Simulation summary

DFT-PBE predicts that ordered Sc0.5Ga0.5N [P3m1] has a volume of 13.2 Å³ per atom.
DFT-PBEsol predicts that ordered Ga0.2Al0.8Sb [R3m] has a volume of 29.1 Å³ per atom.
DFT-PBE gives WNb [Cmmm] a volume of 16.9 Å³ per atom.
PET-OMat-S (machine-learned potential) gives WNbTa2O8 [C2/m] (+1.2% biaxial strain in the (001) plane) (remark: doubtful: it relaxed to a cell whose proportions differ from the given one's by over 8%) a volume of 12.4 Å³ per atom.
rigid-ion Morse (force field) predicts that GeSi3O8 [P2/m] has a volume of 8.6 Å³ per atom.
PET-MAD-S 1.6+D3(BJ) (machine-learned potential) predicts that GaIn2N3 [Cm] (+2.4% uniaxial strain along [001]) has a volume of 14.1 Å³ per atom.
DFT-PBE predicts that Ga3Y [Pm-3m] has a volume of 19.6 Å³ per atom.
DFT-PBEsol gives Ni2FeMn [Pmmm] (+1.6% biaxial strain in the (001) plane) (remark: not the ground state) a volume of 10.9 Å³ per atom.
CHGNet 0.3.0 (machine-learned potential) gives HfTi3O8 [Cmmm] (+1.5% biaxial strain in the (010) plane) a volume of 11.4 Å³ per atom.
DFT-PBEsol gives Mg2TiSiO6 [R3] a volume of 9.5 Å³ per atom.
DFT (LDA) predicts that TiTa2Si6 [C222] has a volume of 13.9 Å³ per atom.
PET-OMat-S (machine-learned potential) gives Al2InN3 [P-3m1] (-2% biaxial strain in the (0001) plane) a volume of 9.6 Å³ per atom.
DFT-PBEsol predicts that ordered Nb0.8Ta0.2N [P-6m2] (-1% uniaxial strain along [0001]) has a volume of 10.6 Å³ per atom.
GFN1-xTB (tight binding) gives CdPb3SeTe3 [Amm2] a volume of 28.9 Å³ per atom.
MACE-MPA-0 (machine-learned potential) predicts that zirconium silicate (ZrSiO4) [F-43m] has a volume of 24.1 Å³ per atom. Measurements on ZrSiO4 (I41/amd) find a volume of 10.97 Å³/atom (diffraction).
rev-vdW-DF2 gives IrOS [P3m1] a volume of 14.4 Å³ per atom.
SevenNet-l3i5 (machine-learned potential) predicts that SnCuAg2 [Pmm2] (-1% uniaxial strain along [010]) has a volume of 17.9 Å³ per atom.
PET-OMat-S (machine-learned potential) gives In2Sc5N7 [I4/mmm] (-1.5% uniaxial strain along [001]) a volume of 11.9 Å³ per atom.
SevenNet-l3i5 (machine-learned potential) predicts that SnMg4GeSi2O12 [P1] (+2% biaxial strain in the (100) plane) has a volume of 12.7 Å³ per atom.
Stillinger-Weber (force field) predicts that Hg5Zn3S7Se [P3m1] (-0.5% biaxial strain in the (11-20) plane) has a volume of 23.2 Å³ per atom.
PET-MAD-S 1.6 (machine-learned potential) gives AgPdCs2F6 [Fm-3m] a volume of 17.2 Å³ per atom.
MACE-MPA-0 (machine-learned potential) predicts that Cd5ZnP2BiAs [Amm2] (+1.5% biaxial strain in the (001) plane) has a volume of 27.8 Å³ per atom.
AM05 predicts that Ta2HfC3 [P-3m1] (-3.6% biaxial strain in the (0001) plane) has a volume of 10.8 Å³ per atom.
DFT-PBE gives MgCr2O4 [I41/amd] a volume of 10.5 Å³ per atom. Measurements on it find a volume of 10.31 Å³/atom (diffraction).
vdW-DF-cx predicts that Ga2SSe2 [P3m1] (at 3 GPa) has a volume of 20.1 Å³ per atom.
PBE+D3(BJ) predicts that 1T-NbS2 [P-3m1] has a volume of 18.3 Å³ per atom.
PET-OMAD-S (machine-learned potential) gives BST50 (BaSrTi2O6) [R3m] (+2% biaxial strain in the (0001) plane) a volume of 12.7 Å³ per atom.
DFT-PBE gives PbSi2N4 [I-42d] a volume of 12.1 Å³ per atom.
rev-vdW-DF2 predicts that GST124 (GeSb2Te4) [R3m] (+3% biaxial strain in the (0001) plane) has a volume of 32.0 Å³ per atom.
MACE-MPA-0 (machine-learned potential) gives zinc-blende GeC [F-43m] (-2% biaxial strain in the (001) plane) a volume of 12.1 Å³ per atom.
rigid-ion Morse (force field) predicts that TiSnSr2O6 [P4/mmm] (started as P4mm) has a volume of 12.8 Å³ per atom.
Tersoff (force field) gives SiO2 [P6322] a volume of 16.5 Å³ per atom. In experiments on SiO2 (P3221), the volume is 12.57 Å³/atom (diffraction).